* KTlZn<sub>2</sub>P<sub>2</sub> [P-3m1]: SCAN mean atomic volume 24 A^3/atom
* TlScF<sub>6</sub> [R-3]: r²SCAN mean atomic volume 15 A^3/atom
* AlBiO<sub>3</sub> [C2/m]: GGA-PBEsol theoretical E<sub>g</sub> (direct) 2.786 eV
* Pt<sub>3</sub>Al [Pm-3m]: PBEsol+SOC electronic DOS in a window of about ±0.2 eV centered on the Fermi energy 0.664 states/eV per atom, mean carrier speed at the Fermi energy 3.520 10⁵ m/s
* YTeF [P6<sub>3</sub>/mmc], under uniaxial strain of +3.6% in the [11-20] direction, other dimensions fixed: r²SCAN E<sub>strain</sub> 9.377 meV/atom, uniaxial stress σ (positive in tension) 3.392 GPa
* HfCrRuAl [F-43m], noncollinear tetrahedral spin configuration: LDA highest spin moment of any atom 2.322 μB, ΔE relative to the FM-initialised state 144.6 meV per Cr atom
* ZrCoSi [Pnma], (100) in-plane biaxial strain of -3%: r²SCAN unit-cell edge length a 6.601 Å, b 3.730 Å, lattice parameter c 6.861 Å, calculated density 7.007 g/cc, average nearest-neighbor distance 2.401 Å, shortest Co–neighbor distance in the first coordination shell 2.274 Å
* Si3Ge7 [I-4m2]: PET-OMat-S (machine-learned potential) frequency of the lowest Γ-point optical mode (negative values denote imaginary frequencies) 64.53 1/cm
* rocksalt NbC: r²SCAN mean atomic volume 11 A^3/atom [observed: volume 11.16 Å³/atom (diffraction)]
* Li<sub>4</sub>TiS<sub>4</sub> [I-42m]: r²SCAN effective mass of electrons 1.21 m_e
* VW3 [Immm]: LDA (remark: doubtful: it includes the strain energy of another functional's geometry) ΔH<sub>f</sub> -0.1 eV per atom
* Si-V, relaxed from Cmcm: r²SCAN electronic DOS in a window of about ±0.4 eV centered on the Fermi energy 0.367 states/eV per atom, ΔE relative to P6/mmm 2.42 meV/atom